crystal & space group & case & functional & remark & result & experimental value \\
\hline
SrCuZn2Ge & I4mm & - & DFT (r2SCAN) & - & cell volume per atom 19.1 Å3/atom & - \\
NiGeO2 & P2_1 & (130) slab & r2SCAN+U & may be polar & specific surface energy 0.60 J/m² & - \\
Ca2PdSi & Amm2 & - & DFT (r2SCAN) & - & incompressibility 49 GPa & - \\
RbScS2 & R-3m & - & hybrid DFT (HSE06) & - & calculated lowest direct bandgap 3.68 eV & - \\
Y3Cu9Al2 & Immm & (012) slab & DFT (r2SCAN) & perhaps lowered by a distortion & specific surface energy 1.42 J/m² & - \\
La2MnTiO6 & P21/c & - & r2SCAN+U & - & formation energy from the elements -3.39 eV per atom & - \\
Mg2BeN2 & I4/mmm & (110) slab & DFT (r2SCAN) & - & ionisation energy 4.64 eV & - \\
CaCoSi2 & P2_1/m & (111) slab, without spin polarization & DFT (r2SCAN) & - & specific surface energy 1.30 J/m² & - \\
CoAsS & Pmn2_1 & (110) slab, without spin polarization & DFT (r2SCAN) & - & ionisation energy 5.15 eV & - \\
Ba2As2Se5 & P2_1 & - & G0W0 from HSE06 & - & minimum direct G0W0 band gap (HSE06 starting point) 2.12 eV; excess of the smallest direct quasiparticle bandgap over the fundamental one in one-shot GW from HSE06 0.05 eV & band gap 1.45 eV (monoclinic Ba2As2Se5 type, powder, diffuse reflectance) \\
SrBiMnFeO6 & R3 & - & DFT (r2SCAN) & - & formation energy from the elements -2.04 eV per atom & - \\
rhombohedral GeSe & - & - & r2SCAN+rVV10 & - & incompressibility 39 GPa & GeSe (Pnma): bulk modulus 37.9 GPa \\
MgIn & P4/mmm & - & DFT (r2SCAN) & - & mass per unit volume 5.09 g/cm3; E_compound − E_competing phases -10 meV per atom; E_coh 2.19 eV per atom; total DOS at the Fermi energy 0.36 per eV per atom & - \\
monoclinic Li2ZrO3 & C2/c & - & hybrid DFT (HSE06) & - & cell volume per atom 10.1 Å3/atom & - \\
Hf2NiAl3 & R-3m & (02-21) slab & DFT (r2SCAN) & - & specific surface energy 1.96 J/m² & - \\
Y2Co3P4 & Cmce & - & DFT (r2SCAN) & the magnetic order is undecided & net magnetization 0.15 μB per atom & - \\
Fe3Ni8 & C2/m & - & DFT (r2SCAN) & - & maximum local moment m_max 3.12 Bohr magnetons; magnetic polarization J 1.41 T; unsigned degree of spin polarisation at E_F 66 %; energy change from FM to the most stable non-FM ordering 39.4 meV per magnetic atom & - \\
Ti2NbC3 & Immm & - & DFT (r2SCAN) & - & elastic shear modulus 208 GPa; Young's modulus E 501 GPa & - \\
BaSrMgWO6 & F-43m & - & G0W0 with the Bethe-Salpeter equation (from r2SCAN) & - & calculated optical bandgap at the G0W0/BSE level 3.73 eV; lowest G₀W₀-BSE excitation energy at Q = 0 3.80 eV; calculated exciton binding energy included in the optical gap 1.10 eV & - \\
Ba8As5H & I-4 & - & DFT (r2SCAN) & - & net magnetization 0.00 μB per atom & - \\
MnFeB3 & Cmcm & (170) slab & DFT (r2SCAN) & - & specific surface energy 1.89 J/m² & - \\
CuMg2InSe4 & I-42m & - & r2SCAN+rVV10 & - & mass per unit volume 4.49 g/cm3; E_compound − E_competing phases 31 meV per atom; E_coh 3.63 eV per atom & - \\
Ca3CdO4 & Cmmm & - & DFT (r2SCAN) & - & mass per unit volume 4.55 g/cm3; E_compound − E_competing phases 1 meV per atom; E_coh 5.07 eV per atom & - \\
Sr2ZnMoO6 & I4/m & - & DFT (r2SCAN) & - & formation energy from the elements -2.60 eV per atom & - \\
CaO2 & I4/mmm & - & DFT (r2SCAN) & - & net magnetization 0.00 μB per atom & - \\
Sr6ZrO8 & Fm-3m & - & the RPA on formation and cohesion (on r2SCAN's orbitals) & - & RPA cohesive energy 5.52 eV per atom & - \\
K3TaTe4 & I-43m & - & r2SCAN+rVV10 & - & mass per unit volume 4.44 g/cm3; E_compound − E_competing phases 19 meV per atom; E_coh 3.56 eV per atom & - \\
Zr4N3 & C2/m & - & DFT (r2SCAN) & - & formation energy from the elements -1.71 eV per atom & - \\
Fe7Ni5 & Cmmm & - & DFT (r2SCAN) & - & maximum local moment m_max 3.02 Bohr magnetons; magnetic polarization J 2.03 T; unsigned degree of spin polarisation at E_F 60 %; energy change from FM to the most stable non-FM ordering 45 meV per magnetic atom & - \\
ScNi5 & P6/mmm & (21-31) slab & DFT (r2SCAN) & - & specific surface energy 2.23 J/m² & - \\
YBO3 & Pnma & (111) slab & DFT (r2SCAN) & - & specific surface energy 1.02 J/m² & - \\
CaY2Te2Se2 & P2/m & - & hybrid DFT (HSE06) & - & calculated band gap E_g 1.77 eV & - \\